zirconium pentatelluride in Cmcm, #63 by PET-OMat-S+D3(BJ) (machine-learned potential) → volume 32 Å³/atom
HfSSe in P3m1, #156 by PET-MAD-S 1.6+D3(BJ) (machine-learned potential) → volume 24 Å³/atom
magnesium cadmium zinc oxide Mg3CdZn2O6 in Cm, #8 by MACE-MPA-0 (machine-learned potential) → volume 11 Å³/atom
orthorhombic GeS in Pnma by rev-vdW-DF2 → volume 21 Å³/atom; vs experiment: volume = 20.54 Å³/atom (diffraction)
Mn3Co3S2O4 in C2/m, #12 by GGA-PBEsol → volume 10 Å³/atom
ordered Hf0.25Zr0.75C in Pm-3m, #221 by PBE+rVV10L → volume 13 Å³/atom
ordered Hf2Ge0.5Si0.5N4 in C2/m, #12 by GGA-PBEsol → volume 12 Å³/atom
rubidium hexafluoronickelate(IV) in Fm-3m, #225 by GGA-PBEsol → volume 16 Å³/atom; vs experiment: volume = 16.83 Å³/atom (diffraction)
CeNi2Ge2 in I4/mmm by GGA-PBEsol → volume 16 Å³/atom
Nb2CS2 in R-3m, #166 by rev-vdW-DF2 → volume 16 Å³/atom; vs experiment: volume = 15.76 Å³/atom (diffraction)
ordered Mg0.75Zn0.25O in Pm, #6 by GGA-PBEsol → volume 12 Å³/atom
TaCo3Al2 intermetallic in Pmma, #51 by GGA-PBE → volume 13 Å³/atom
antimony trisulfide in C2/m, #12 by PET-OMat-S+D3(BJ) (machine-learned potential) → volume 24 Å³/atom; vs experiment: Sb2S3 (Pnma): volume = 24.37 Å³/atom (diffraction)
Cd2HgTe3 in Pm by PBEsol+D3 → volume 34 Å³/atom
sodium barium indium phosphide NaBaIn3P4 in P-43m, #215 by PET-MAD-S 1.6 (machine-learned potential) → volume 29 Å³/atom
ordered Al0.75In0.25N in Pmmm, #47 by revPBE → volume 10 Å³/atom
ordered LiScTe1.5Se0.5 in R3m, #160 by GGA-PBEsol → volume 30 Å³/atom
CuSi2N3 in Cmc2_1, #36 by r²SCAN → volume 11 Å³/atom
GaBNSb in R3m, #160 by GGA-PBEsol → volume 15 Å³/atom
H4PF in P6_3mc, #186 by SevenNet-l3i5+D3(BJ) (machine-learned potential) → volume 20 Å³/atom
In2GaAlSb3As in Cm by GGA-PBE → volume 32 Å³/atom
Th2Zn intermetallic in I4/mcm, #140 by r²SCAN → volume 27 Å³/atom; vs experiment: volume = 27.33 Å³/atom (diffraction)
ordered Sn0.5Si0.5 in P6_3mc, #186 by LAK → volume 28 Å³/atom
Hf2ZrCN2 in I4mm by SevenNet-0 (machine-learned potential) → volume 12 Å³/atom
Cs2MnHF5 in I4mm, #107 by GGA-PBEsol → volume 19 Å³/atom
PdPt3 intermetallic in Pm-3m, #221 by PET-OMat-S (machine-learned potential) → volume 15 Å³/atom
Ga5AlP2NAs3 in Pm, #6 by GFN1-xTB (tight binding) → volume 21 Å³/atom
Si4Ge3C in P-43m by r²SCAN → volume 18 Å³/atom
ordered Al0.75Ga0.25P0.125As0.875 in Cm, #8 by GGA-PBE → volume 23 Å³/atom
Li9Al4 intermetallic in P-1, #2 by PET-OMAD-S (machine-learned potential) → volume 16 Å³/atom; vs experiment: Li9Al4 (C2/m): volume = 17.14 Å³/atom (diffraction)
In4Sb3N in P-43m, #215 by rev-vdW-DF2 → volume 30 Å³/atom
C40 VSi2 in P6222 by PET-OMat-S (machine-learned potential) → volume 13 Å³/atom; vs experiment: volume = 12.82 Å³/atom (diffraction)